Calculated properties

When hexagonal Mg2Ni in #180 (under biaxial strain of +1% in the (11-20) plane) is calculated with DFT-PBEsol, the volume is 16.8 Å³ per atom. Measurements on unstrained Mg2Ni (P6222) find a volume of 17.25 Å³/atom (diffraction).
When hexagonal NiPt in #187 is calculated with PET-OMat-S (machine-learned potential), the volume is 13.5 Å³ per atom.
When Ti3MoCo2 in Fmm2 (+1% uniaxial strain along [100]) is calculated with EAM (force field), the volume is 15.2 Å³ per atom.
We ran DFT (LDA) on trigonal SnSSe in #156 (P3m1 ordering, 40% unlike pairs) and found that its volume is 23.0 Å³ per atom.
We ran DFT-PBEsol on Pb2PNbO6 in Pmm2 and found that its volume is 13.9 Å³ per atom.
We ran DFT-r2SCAN on trigonal ordered Cd0.5Zn0.5S in #156 (under biaxial strain of +1.2% in the (10-10) plane) and found that its volume is 22.7 Å³ per atom.
When tetragonal Mn6IrNiN2 in #123 is calculated with MACE-MPA-0 (machine-learned potential), the volume is 10.9 Å³ per atom.
When monoclinic Hf6TaB7 in #12 is calculated with PET-OMat-S (machine-learned potential), the volume is 13.8 Å³ per atom.